Calculated properties

formula  symmetry  case  method  remark  result  measured
aluminum orthovanadate  I4̄m2  Pb(Al) center, 1 in 5  DFT-PBE  -  cell parameter a 3.665 Å; unit cell dimension c 10.28 Å; relative change in volume per atom 10.30 %  -
K₂MnS₂  Ibam  -  DFT (r2SCAN)  not the ground state  cell parameter a 6.871 Å; b-axis lattice constant 12.66 Å; unit cell dimension c 6.272 Å  a = 6.932, b = 12.636, c = 6.179 Å (diffraction, on the paper's own axes)